DFT results

r2SCAN meta-GGA run on Ag2ZnIn2S5 in Cm finished: volume = 24 Å³ per atom
rev-vdW-DF2 run on ZrNbTe4 in C2/m finished: volume = 28 Å³ per atom
r2SCAN meta-GGA run on Cr2S3 (chromium(III) sulfide) in P-31c finished: volume = 17 Å³ per atom
r2SCAN+U run on Zn3CoFe8O16 in R3m finished: volume = 11 Å³ per atom
r2SCAN+D4 run on BiSb2Te3 in P-3m1 finished: volume = 34 Å³ per atom
r2SCAN+rVV10 run on wurtz-stannite AgCd2GaS4 finished: volume = 23 Å³ per atom; vs lab value: volume = 23.30 Å³/atom (293 K, diffraction)
r2SCAN+rVV10 run on SrZn(OH)4·H2O in P-1 finished: volume = 10 Å³ per atom
r2SCAN meta-GGA run on LiNd4AgO8 in Cmmm finished: volume = 14 Å³ per atom
r2SCAN+rVV10 run on Sc3InS6 in C2/c finished: volume = 22 Å³ per atom
r2SCAN+rVV10 run on HfBi2 in Pnnm finished: volume = 26 Å³ per atom
HSE06 hybrid DFT run on AgCuZnSnSe4 in I-4 finished: volume = 25 Å³ per atom
HSE06 hybrid DFT run on monoclinic zirconium molybdate in C2/c finished: volume = 13 Å³ per atom; vs lab value: volume = 13.00 Å³/atom (diffraction)
HSE06 hybrid DFT run on Ba3SrZn2W2O12 in R3m finished: volume = 13 Å³ per atom
r2SCAN+rVV10 run on Li2CdGe in Fm-3m finished: volume = 16 Å³ per atom
r2SCAN+rVV10 run on B3 calcium selenide finished: volume = 35 Å³ per atom
r2SCAN meta-GGA run on Sc8C3N in R-3m finished: volume = 17 Å³ per atom
r2SCAN meta-GGA run on In2IrO6 in P4_2/mnm finished: volume = 12 Å³ per atom
r2SCAN meta-GGA run on ZnIn2Te4 in I-4 finished: volume = 34 Å³ per atom
r2SCAN meta-GGA run on Zr4CN3 in C2/m finished: volume = 12 Å³ per atom
r2SCAN meta-GGA run on Li6Au3Tl in P2_1/m finished: volume = 16 Å³ per atom
r2SCAN meta-GGA run on V2F7 in Pbcn finished: volume = 13 Å³ per atom
r2SCAN meta-GGA run on Y3Se2S2 in C2/m finished: volume = 26 Å³ per atom
r2SCAN+rVV10 run on Cd3Ta6O11 in P-3m1 finished: volume = 13 Å³ per atom
r2SCAN+rVV10 run on AcGaN in P4/nmm finished: volume = 20 Å³ per atom
rev-vdW-DF2 run on Sr2IrGa in R3m finished: volume = 32 Å³ per atom
r2SCANh run on Ba2CdTeO6 in R-3 finished: volume = 15 Å³ per atom
r2SCAN+rVV10 run on BaCuTeF in P4/nmm finished: volume = 23 Å³ per atom
r2SCAN+rVV10 run on Y2Bi in I4/mmm finished: volume = 29 Å³ per atom
r2SCAN meta-GGA run on ScMg2Rh3 in P-3m1 finished: volume = 15 Å³ per atom
r2SCAN meta-GGA run on alpha-neodymium metaborate finished: volume = 10 Å³ per atom; vs lab value: volume = 10.18 Å³/atom (diffraction)
HSE06 hybrid DFT run on Ba5Ga6O14 in Cmc2_1 finished: volume = 16 Å³ per atom
vdW-DF-cx run on Y4N3 in R-3m finished: volume = 17 Å³ per atom